Calculated properties

We ran GGA-PBE on CsCl-type ZrCu (+1.6% [110] uniaxial strain) and found that its theoretical E_gap is 0.00 eV.

When GeSb2S4 (I-4m2, No. 119) (lattice fixed to that of GeSb2Se4) is calculated with WC, the theoretical E_gap is 0.00 eV.

We ran RPBE+D3 on rock-salt RbF (Fm-3m) (-3% biaxial strain in the (110) plane, other dimensions held) and found that its theoretical E_gap is 5.73 eV. As measured, unstrained RbF (Fm-3m) has a band gap of 10.3 eV.

We ran HSE06 hybrid DFT on rock-salt lead monotelluride (Fm-3m, No. 225) and found that its theoretical E_gap is 1.20 eV. In the lab, PbTe (Fm-3m) shows a band gap of 0.3 eV (rock-salt).

We ran GGA-PBE on Pb3STe2 (I4/mmm, No. 139) (+1.6% (001) biaxial strain, out-of-plane dimension fixed) and found that its theoretical E_gap is 0.51 eV.

We ran HSE06 hybrid DFT on a sheet of Sn2S3Se and found that its theoretical E_gap is 1.84 eV.

When ordered Ga0.5In0.5N (P3m1, No. 156) is calculated with GGA-PBE, the theoretical E_gap is 0.21 eV. In experiments on Ga0.5In0.5N (alloy, wurtzite, P63mc), the band gap is 1.75 eV (film, 295 K, optical absorption).

We ran HSE06@PBE on ordered BaHf0.5Zr0.5O3 (P4/mmm, No. 123) (lattice fixed to that of Sr2HfZrO6) and found that its theoretical E_gap is 5.26 eV.

When ZrLi4S3O (Cmc21, No. 36) is calculated with HSE06@PBE, the theoretical E_gap is 3.83 eV.

When Nb2ScLiO6 (P4/mmm, No. 123) is calculated with AM05, the theoretical E_gap is 0.00 eV.

We ran PBEsol0 on wurtzite gallium mononitride (lattice fixed to that of AlN) and found that its theoretical E_gap is 4.43 eV. Experimentally, unstrained GaN (wurtzite, P63mc) has a band gap of 3.4 eV (optical).

When ordered Na0.5Li0.5NbO3 (R3, No. 146) (at 6 GPa) is calculated with PW91, the theoretical E_gap is 3.24 eV.

We ran WC on Ta5N6 (P63/mcm, No. 193) and found that its theoretical E_gap is 0.00 eV.

When 2H-SiC (P63mc) (-0.75% biaxial strain in the (0001) plane) is calculated with PBE0@PBE, the theoretical E_gap is 3.73 eV. When unstrained SiC (2H, P63mc) is measured, the band gap is 3.33 eV (indirect, exciton gap).

When hexagonal lanthanum oxysulphide (P-3m1, No. 164) (+1.2% (11-20) biaxial strain) is calculated with HSE06@PBE, the theoretical E_gap is 4.19 eV.

We ran PBE+D4 on Cd2Sb2Te5 (P-3m1, No. 164) and found that its theoretical E_gap is 0.00 eV.

When BeLa3PS4 (P-43m) is calculated with GW (G0W0 from PBE), the theoretical E_gap is 2.30 eV.

When TlBr (F-43m) is calculated with HSE06@PBE, the theoretical E_gap is 3.72 eV. Experiment gives TlBr (CsCl type, Pm-3m) a band gap of 2.68 eV.

When niobium monophosphide (NbP) (P-6m2, No. 187) (-0.75% (10-10) biaxial strain) is calculated with SCAN, the theoretical E_gap is 0.00 eV. Experiment gives unstrained NbP (I41md) a band gap of 0 eV (a metal, no gap).

When ordered Ga0.5Al0.5N (Pmn21, No. 31) (at 2 GPa) is calculated with TPSS, the theoretical E_gap is 2.86 eV.

When tetragonal hafnium dioxide is calculated with GW (G0W0 from LDA), the theoretical E_gap is 6.51 eV. Experimentally, HfO2 (P21/c) has a band gap of 5.9 eV.

When InSbTe3 (R3m) (+1% uniaxial strain along [11-20]) is calculated with PBE+D3(BJ), the theoretical E_gap is 0.00 eV.

We ran DFT-LDA on Ga3P2As (P3m1, No. 156) and found that its theoretical E_gap is 1.15 eV.

When MnFePt (P3m1) is calculated with RPBE, the theoretical E_gap is 0.00 eV.

When AgPd6AuSn4 (C2/m) (+1% biaxial strain in the (001) plane) is calculated with GGA-PBE, the theoretical E_gap is 0.00 eV.

When LaLuSi2O7 (C2) (+4.5% shear strain between [100] and [010]) is calculated with r2SCAN+D3(BJ), the theoretical E_gap is 5.30 eV.

When GaFe3Zr2 (P63/mmc, No. 194) (+2.4% (10-10) biaxial strain) is calculated with r2SCAN meta-GGA, the theoretical E_gap is 0.00 eV.

We ran HSE06@PBE on tantalum(V) oxide (Ta2O5) (Cm, No. 8) (+3% [001] uniaxial strain) and found that its theoretical E_gap is 4.82 eV. When unstrained Ta2O5 (phase not stated) is measured, the band gap is 4.0 eV (approximate).

When ReNa4N2S (P4/mmm, No. 123) is calculated with r2SCAN meta-GGA, the theoretical E_gap is 0.00 eV.

We ran HSEsol on ordered SbTe0.5Se0.5 (P3m1, No. 156) (+1% (0001) biaxial strain) (remark: doubtful: the step to a band edge, which was taken from another method's bands, may not hold here) and found that its theoretical E_gap is 0.20 eV.

We ran HSE06 hybrid DFT on wurtzite-derived zinc silicon nitride and found that its theoretical E_gap is 4.95 eV.

When Co5Ru3 (P-6m2) is calculated with GGA-PBE, the theoretical E_gap is 0.00 eV.